{"compound": "rock-salt rubidium fluoride", "space_group": "Fm-3m, no. 225", "method": "r²SCAN", "cell volume per atom [Å3/atom]": 22.4, "experimental value": "volume = 22.43 Å³/atom (diffraction)"}